{"compound": "Sb3 Sc4 Se1", "space_group": "Pm-3m", "system": "on the lattice of Sc4As3Se", "method": "r2SCAN+SOC", "calculated band gap [eV]": 0.00}
{"compound": "Ni1 Rh2 Ti3", "space_group": "P4/mmm", "method": "DFT-HSE06", "calculated band gap [eV]": 0.00}
{"compound": "Cd1 Pt1 Rh2", "space_group": "Cmmm", "method": "DFT-PBEsol", "calculated band gap [eV]": 0.00}
{"compound": "Mo1 O2 Sn1", "space_group": "C2/m", "method": "HSE12s", "calculated band gap [eV]": 0.00}
{"compound": "Hf2 S2 Se4 Zr1", "space_group": "C2/m", "method": "HSE06+D3(BJ)", "calculated band gap [eV]": 1.25}
{"compound": "CdZn2SSe2", "space_group": "Imm2", "method": "DFT-HSE06", "calculated band gap [eV]": 2.11}
{"compound": "CdI2-type nickel dioxide", "system": "+1.5% uniaxial strain along [1-100], other dimensions held", "method": "optPBE-vdW", "calculated band gap [eV]": 0.75}
{"compound": "Al1 Cu1 Ir1 Pd1", "space_group": "F-43m", "method": "HSEsol", "calculated band gap [eV]": 0.00}
{"compound": "gallium arsenide", "method": "DFT-PBEsol", "calculated band gap [eV]": 0.42, "measured": "band gap = 1.43 eV (zincblende)"}
{"compound": "H1 I2 Rb1", "space_group": "I4/mcm", "method": "DFT-HSE06", "calculated band gap [eV]": 4.78}
{"compound": "carbon dioxide", "space_group": "C2", "method": "optB88-vdW", "calculated band gap [eV]": 7.31}
{"compound": "Al3 Ga2 N5", "space_group": "R3m", "system": "-3.6% biaxial strain in the (0001) plane", "method": "DFT-HSE06", "calculated band gap [eV]": 4.04, "measured": "Al3 Ga2 N5 (alloy, P63mc): band gap = 5.0 eV (film, 10 K, band-edge photoluminescence peak)"}
{"compound": "Ag1 Al2 Au1", "space_group": "P4/mmm", "method": "DFT-PBEsol", "calculated band gap [eV]": 0.00}
{"compound": "ZrPdSn", "space_group": "F-43m", "system": "+1% biaxial strain in the (111) plane", "method": "evGW@r2SCAN", "calculated band gap [eV]": 0.74}
{"compound": "barium gadolinium tantalate", "space_group": "Fm-3m", "system": "on the lattice of Ba2ScTaO6", "method": "DFT-HSE06", "calculated band gap [eV]": 4.74}
{"compound": "PtO2", "space_group": "P63mc", "method": "GW (G₀W₀@r2SCAN)", "calculated band gap [eV]": 2.81, "measured": "PtO2 (P-3m1): band gap = 1.8 eV (nanostructure, quoted from Jin et al.)"}